Computed values

With r2SCAN+rVV10, we obtain for NaSb2O2Cl3 (C2/m) a volume of 22.6 Å³ per atom. Calculations on ThNi2Zn3 (P6/mmm) with r2SCAN yield a volume of 15.7 Å³ per atom. Calculations on K3AsSe3 (P2_13) with r2SCAN+rVV10 yield a volume of 32.0 Å³ per atom. Calculations on CaLa3Si2I4 (Pm) with r2SCAN yield a volume of 33.5 Å³ per atom. Calculations on AgBr5Cl4 (I4/m) with r2SCAN+rVV10 yield a volume of 29.5 Å³ per atom. Calculations on Be6NbO7(BO3) (P2) with r2SCAN yield a volume of 8.9 Å³ per atom. With r2SCAN+rVV10, we obtain for Na3AuTe2 (Ibam) a volume of 30.7 Å³ per atom. With r2SCAN+rVV10, we obtain for TeCl4 (Pna2_1) a volume of 29.3 Å³ per atom. Measurements on TeCl4 (C2/c) find a volume of 30.23 Å³/atom (diffraction).